DFT results

Q: What does MN15 give for a Cl_Br center in trigonal RbMgSbBr₆ (P312) (2.78% Cl)?
A: The calculated maximum bandgap in the neighbourhood of the Fermi energy is 5.230 eV and the calculated energy of the lowest unoccupied state relative to the highest occupied state is 5.230 eV.

Task: estimate the HSE06 hybrid DFT result for a neutral Tlᵢ center in tetragonal Cs₄TlCl₅ (I4) (40-atom cell).
Answer: calculated maximum bandgap in the neighbourhood of the Fermi energy 2.643 eV, calculated energy of the lowest unoccupied state relative to the highest occupied state 1.270 eV, total magnetic moment per cell 1 Bohr magnetons and max. atomic spin moment ms 0.190 Bohr magnetons

Task: estimate the HSE06+D3(BJ) result for a Br_Se center in trigonal HfZr₂S₄Se₂ (P3̄m1) (1 in 8) (remark: doubtful).
Answer: calculated maximum bandgap in the neighbourhood of the Fermi energy 1.075 eV, total magnetic moment per cell 0.500 Bohr magnetons and max. atomic spin moment ms 0.079 Bohr magnetons

Q: What does r²SCAN0 give for trigonal ordered ZnSe₀.₁₂₅Te₀.₈₇₅ (P3m1)?
A: The calculated maximum bandgap in the neighbourhood of the Fermi energy is 2.606 eV and the calculated energy of the lowest unoccupied state relative to the highest occupied state is 2.606 eV.

Task: estimate the HSE06 hybrid DFT result for Na substituting for Ba in Ba2BiTaO6 (R-3) (1 in 6).
Answer: calculated maximum bandgap in the neighbourhood of the Fermi energy 2.842 eV, calculated energy of the lowest unoccupied state relative to the highest occupied state 0.667 eV, total magnetic moment per cell 1 Bohr magnetons and max. atomic spin moment ms 0.176 Bohr magnetons
Experimentally, Ba2BiTaO6 (R-3) has a band gap of 3.2 eV (film, 40 nm, optical absorption).

Q: What does PBE0 give for NaAg2PS4 (I-42m)?
A: The calculated maximum bandgap in the neighbourhood of the Fermi energy is 3.446 eV and the calculated energy of the lowest unoccupied state relative to the highest occupied state is 3.446 eV.

Task: estimate the HSE06 hybrid DFT result for rhombohedral LiSbF₆ (lithium hexafluoroantimonate(V)) (R3̄).
Answer: calculated maximum bandgap in the neighbourhood of the Fermi energy 7.668 eV and calculated energy of the lowest unoccupied state relative to the highest occupied state 7.668 eV

Q: What does vdW-DF-cx give for triclinic InTaOBr₄ (P1)?
A: The calculated maximum bandgap in the neighbourhood of the Fermi energy is 0.781 eV and the calculated energy of the lowest unoccupied state relative to the highest occupied state is 0.781 eV.